Computed values

Compound & Symmetry & Case & Method & Remark & Result & experiment \\
\hline
AgNaCl2 & P3m1 & - & DFT (LDA) & - & calculated width of the largest electronic gap close to EF 1.940 eV; calculated electronic gap between occupied and empty levels 1.940 eV & - \\
wurtzite SiC & - & v_C[0], 36-atom simulation cell & DFT (LDA) & - & calculated width of the largest electronic gap close to EF 1.450 eV; calculated electronic gap between occupied and empty levels 0.000 eV & undoped SiC (2H, P63mc): band gap 3.2 eV \\
AlN & F-43m & N_i[0], 54-atom simulation cell & DFT (LDA) & - & calculated width of the largest electronic gap close to EF 1.081 eV; calculated electronic gap between occupied and empty levels 0.536 eV & undoped AlN (zincblende, F-43m): band gap 5.34 eV \\
beta-cristobalite SiO2 & I-42d & ε_biaxial = +1%, strain plane (001) & PBEsol+D3 & - & calculated width of the largest electronic gap close to EF 6.556 eV; calculated electronic gap between occupied and empty levels 6.556 eV & unstrained SiO2 (phase not stated): band gap 9.0 eV (300 K) \\
Ta2AgLiO6 & R3 & - & DFT-r2SCAN & - & calculated width of the largest electronic gap close to EF 2.653 eV; calculated electronic gap between occupied and empty levels 2.653 eV & - \\
HfZrCl8 & P1 & S substituting for Cl (site 4 of 4), 1 in 24 & HSE06@PBE & - & calculated width of the largest electronic gap close to EF 2.604 eV; calculated electronic gap between occupied and empty levels 2.015 eV; net spin magnetic moment per cell 1 Bohr magnetons; maximum local spin moment 0.414 Bohr magnetons & - \\
B20 FeSi & - & - & GLLB-SC & - & calculated width of the largest electronic gap close to EF 0.373 eV; calculated electronic gap between occupied and empty levels 0.373 eV & band gap 0.06 eV (cubic, approximate, below 100 K; gap closes at higher temperature) \\
InSc2N3 & Immm & Ge_N (site 1 of 2), on 1 of 15 sublattice sites & PBE0+D3(BJ) & doubtful & calculated width of the largest electronic gap close to EF 1.158 eV & - \\
CoC2N2S2 & C2/m & v_Co[0], 28-atom simulation cell & DFT-HSE06 & - & calculated width of the largest electronic gap close to EF 0.884 eV; calculated electronic gap between occupied and empty levels 0.000 eV; net spin magnetic moment per cell 1 Bohr magnetons; maximum local spin moment 0.726 Bohr magnetons & undoped CoC2N2S2 (C2/m): band gap 3.2 eV (powder, diffuse reflectance) \\
Si5C3Ge2 & C2 & - & HSE06@PBE & - & calculated width of the largest electronic gap close to EF 1.150 eV; calculated electronic gap between occupied and empty levels 1.150 eV & - \\
ordered AlP0.75Sb0.25 & P1 & Si_P (site 2 of 3), on 1 of 12 sublattice sites & PBE0 & - & calculated width of the largest electronic gap close to EF 1.125 eV; calculated electronic gap between occupied and empty levels 0.000 eV & - \\
alpha-MgH2 & P4_2/mnm & v_Mg[0], 48-atom simulation cell & HSEsol & - & calculated width of the largest electronic gap close to EF 3.655 eV; calculated electronic gap between occupied and empty levels 0.000 eV; net spin magnetic moment per cell 2 Bohr magnetons; maximum local spin moment 0.184 Bohr magnetons & - \\